Simulation summary

## monoclinic Zn4S3O (Cm, #8)
r²SCAN results
remark: doubtful: it includes the strain energy of another functional's geometry
E_f: -1.1 eV/atom

## tetragonal MoSiAs (P4/nmm, #129)
PBE results
E_f: -0.3 eV/atom

## orthorhombic HfWO5 (Pmma, #51)
PBEsol results
E_f: -2.7 eV/atom

## W3MoO12 (Pmm2)
PBEsol results
E_f: -2.2 eV/atom

## hexagonal W6CdSnSe6 (P-6, #174)
LDA results
remark: doubtful: it includes the strain energy of another functional's geometry
E_f: -0.1 eV/atom

## tetragonal Ti2RuFe (P4/mmm, #123)
RPBE results
remark: doubtful: it includes the strain energy of another functional's geometry
E_f: -0.5 eV/atom

## orthorhombic W2MoSi6 (C222, #21)
revTPSS results
remark: doubtful: it includes the strain energy of another functional's geometry
E_f: -0.5 eV/atom

## trigonal Mn6SSe4Te (P3m1, #156)
PBEsol results
remark: doubtful
E_f: -0.1 eV/atom

## orthorhombic NbZr2TiSi8 (Amm2, #38)
WC results
remark: doubtful: it includes the strain energy of another functional's geometry
E_f: -0.6 eV/atom

## trigonal Ga4Se3S (P3m1, #156)
PBE+D3(BJ) results
E_f: -0.6 eV/atom

## ZnAl2SiO6 (P-3m1)
MACE-MPA-0+D3(BJ) (machine-learned potential) results
E_f: -2.5 eV/atom

## cubic GeTe (Fm-3m)
PBEsol results
E_f: -0.1 eV/atom
experimental value: GeTe (R3m): formation enthalpy = -49.5 kJ/mol (powder, 298 K)

## monoclinic YSc2Ga3N6 (Cm, #8)
PET-OMat-S (machine-learned potential) results
E_f: -0.9 eV/atom

## rhombohedral La5ScO9 (R3, #146)
rSCAN results
remark: doubtful: it includes the strain energy of another functional's geometry
E_f: -3.7 eV/atom

## hexagonal HfFe (P-6m2, #187)
PBE results
E_f: 0.2 eV/atom

## orthorhombic indium oxide (In2O3) (Pnma, #62)
LDA results
remark: doubtful: it includes the strain energy of another functional's geometry
E_f: -1.6 eV/atom
experimental value: In2O3 (Ia-3): formation enthalpy = -1.919 eV/atom (298 K, Kubaschewski thermochemical tables)

## LaYAl2O6 (P4/mmm)
r²SCAN results
E_f: -3.6 eV/atom

## orthorhombic Hf2ZrTiO8 (Pmm2, #25)
LDA results
remark: doubtful: it includes the strain energy of another functional's geometry
E_f: -3.7 eV/atom

## hexagonal Fe2Se3O9 (P63/m, #176)
PBE+U results
E_f: -1.4 eV/atom
experimental value: Fe2Se3O9 (phase not stated): formation enthalpy = -1706.2 kJ/mol (298 K)

## triclinic Hf2ZrSn3N8 (P1, #1)
MACE-MPA-0 (machine-learned potential) results
E_f: -0.6 eV/atom

## tetragonal TaW (I41/amd, #141)
LDA results
remark: doubtful: it includes the strain energy of another functional's geometry
E_f: 0.0 eV/atom

## trigonal Hf4Mo2BN (P-3m1, #164)
RPBE results
remark: doubtful: it includes the strain energy of another functional's geometry
E_f: -0.3 eV/atom

## orthorhombic V2NbMoO8 (Cmmm, #65)
PBEsol results
E_f: -2.4 eV/atom

## AuCdSb3 (I4mm)
PET-OMat-S (machine-learned potential) results
remark: doubtful: it includes the strain energy of another functional's geometry
E_f: 0.1 eV/atom

## V2MoO6 (P21/c)
PBE+U results
E_f: -2.3 eV/atom

## monoclinic Sb2GaP2As (Cm, #8)
PBE results
E_f: 0.1 eV/atom

## tetragonal Co2HfV2 (I4/mmm, #139)
PBE results
remark: doubtful: it includes the strain energy of another functional's geometry
E_f: 0.1 eV/atom

## monoclinic NaBiO2 (C2/c, #15)
PBE results
E_f: -1.4 eV/atom

## rhombohedral Al4Ga3As7 (R3m, #160), R3m-ordered, unlike-pair fraction 43%
PBE results
E_f: -0.4 eV/atom

## hexagonal AuGaS2 (P-6m2, #187)
PBE+D3 results
remark: doubtful: it includes the strain energy of another functional's geometry
E_f: -0.1 eV/atom

## cubic CuZnCr4O8 (F-43m, #216)
PBE+U results
E_f: -2.1 eV/atom

## antiperovskite Co3InN
PET-OMat-S (machine-learned potential) results
E_f: -0.1 eV/atom